Calculated properties

We ran r²SCAN+D3(BJ) on Ca<sub>4</sub>Se<sub>3</sub> (R-3m) and found that its theoretical band-gap energy is 0.00 eV.
When Zr<sub>2</sub>S<sub>3</sub> (C2/m) is calculated with rSCAN, the theoretical band-gap energy is 0.00 eV.
We ran DSH on scandium orthoniobate (ScNbO<sub>4</sub>) (Cmmm) (uniaxial strain ∥ [100]: +0.8%) and found that its theoretical band-gap energy is 4.27 eV. As measured, unstrained ScNbO4 (monoclinic wolframite-type, P2/c) has a band gap of 4.8 eV (powder, UV-vis diffuse reflectance).
We ran optB86b-vdW on TaVSn<sub>2</sub>Se<sub>8</sub> (P-1) and found that its theoretical band-gap energy is 0.00 eV.
We ran HSE06 on K<sub>2</sub>NaUBr<sub>6</sub> (Fm-3m) and found that its theoretical band-gap energy is 2.22 eV.
We ran LDA on CaAgSb (Pnma) and found that its theoretical band-gap energy is 0.00 eV.
We ran PBEsol+DMFT on MgTa<sub>3</sub>Fe<sub>8</sub> (R3m) and found that its theoretical band-gap energy is 0.00 eV.
When CdAsI (P2<sub>1</sub>/m) (ε<sub>biax</sub> = +3% in the (001) plane) is calculated with rVV10, the theoretical band-gap energy is 0.00 eV.
When Bi<sub>3</sub>Se<sub>3</sub>O<sub>2</sub> (I4/mmm) is calculated with HSE06+D3(BJ), the theoretical band-gap energy is 0.89 eV.
We ran LDA (VWN) on As<sub>2</sub>STe<sub>2</sub> (R-3m) (in the unit cell of Sc<sub>2</sub>STe<sub>2</sub>) and found that its theoretical band-gap energy is 0.47 eV.
We ran r²SCAN50 on Bi<sub>2</sub>TeO<sub>6</sub> (Cmce) and found that its theoretical band-gap energy is 5.75 eV.
We ran LDA on Li2ReBr6 (P-31m) (remark: not the ground state) and found that its theoretical band-gap energy is 0.41 eV.
We ran r²SCAN+SOC on hexagonal palladium monotelluride (strained +1.5% in shear between [1-100] and [0001]) and found that its theoretical band-gap energy is 0.00 eV. Experimentally, unstrained PdTe (NiAs type, P63/mmc) has a band gap of 0 eV (a metal, no gap).
We ran LAK on CdInGaGeN<sub>4</sub> (I-4) (uniaxial strain ∥ [100]: -1%) and found that its theoretical band-gap energy is 1.35 eV.
When Hf3PtS8 (P-3m1) is calculated with HSE06+D3, the theoretical band-gap energy is 1.61 eV.
When BeZn<sub>4</sub>Se<sub>5</sub> (I-4) is calculated with HSE06, the theoretical band-gap energy is 2.82 eV.
When LaCrCl<sub>2</sub>F<sub>4</sub> (I4/mmm) (↑↓↑↓ spin stacking of (001) planes) is calculated with HSE06, the theoretical band-gap energy is 4.25 eV.
When Ir3AgCu2 (P3m1) is calculated with r²SCAN-L, the theoretical band-gap energy is 0.00 eV.
We ran N12 on Pb6SSe4Te (P3m1) and found that its theoretical band-gap energy is 0.46 eV.
When La<sub>3</sub>Cu<sub>4</sub>Sn<sub>4</sub> (I-43m) is calculated with PBEsol, the theoretical band-gap energy is 0.00 eV.
We ran r2SCAN on α-elemental bismuth (uniaxial strain ∥ [11-20]: +0.75%) and found that its theoretical band-gap energy is 0.00 eV. In experiments on unstrained Bi (R-3m), the smallest direct gap is 0.01 eV (semimetal, gap at L point, approximate).
When Si3Ge6C (R3m) (-1% uniaxial strain along [0001]) is calculated with GFN1-xTB (tight binding), the theoretical band-gap energy is 0.00 eV.
We ran HSE06 on Al4CO4 (Cmc21) and found that its theoretical band-gap energy is 5.22 eV.
We ran CAM-B3LYP on LiAlTiSe<sub>4</sub> (I-4) and found that its theoretical band-gap energy is 5.32 eV.